Crystal  Space group  System  Functional  Remark  Result  measured
Cd7Cu  Fmmm  on the lattice of Ag7Cu  PET-OMat-S (machine-learned potential)  -  bulk elastic modulus 140 GPa  -
orthorhombic Al2TaC2  Imm2, No. 44  -  HSE12s  doubtful: it includes the strain energy of another functional's geometry  relative energy vs. C2/c ordering 17.66 meV/atom  -
tetragonal Zr6Co4AgAu  I4/mmm, No. 139  -0.5% uniaxial strain along [001]  r2SCAN  -  average strain perpendicular to the loading direction 0.240 %  -
monoclinic BaCF  C2/m, No. 12  +3% shear strain between [100] and [010]  mBJ  doubtful  electron band mass 1.14 mₑ  -
trigonal ordered CaAuAs0.5Sb0.5  P3m1, No. 156  +1% biaxial strain in the (0001) plane  PBEsol  -  volume 23 Å^3/atom  -
tetragonal RuFe2ZnC  P4/mmm, No. 123  at 5 GPa  PBEsol  -  density of states within about 0.2 eV of the Fermi energy 0.704 states/eV per atom; spin polarization around the Fermi energy -35.07 %; maximum spin magnetic moment on a single atom 1.817 μ_B; E_MCA (positive: easy axis, negative: easy plane) 0.196 meV/atom; MAE density (easy axis if positive) 2.849 MJ/m³; orbital moment of the most magnetic element 0.055 μ_B  -
cubic HfTa  Pm-3m, No. 221  -  LDA  -  volume 19 Å^3/atom  -
thortveitite-type Mn2V2O7  -  -2.4% biaxial strain in the (001) plane  PBEsol  doubtful: it relaxed to a cell whose proportions differ from the given one's by over 8%  volume 12 Å^3/atom  unstrained Mn2V2O7 (C2/m): volume = 12.85 Å³/atom (diffraction)
Pd2NiSn4  R-3m  -  r2SCAN  -  volume 20 Å^3/atom  -
rhombohedral LaLuP2  R-3m, No. 166  -  WC  -  density of states within about 0.2 eV of the Fermi energy 0.128 states/eV per atom  -
hexagonal Sc6CuTeSe  P-6, No. 174  -  HISS+SOC  -  theoretical energy band gap 0.0 eV  -
orthorhombic SrCuZnAs2  F222, No. 22  I-4m2 order  r2SCAN  -  theoretical energy band gap 0.0 eV  -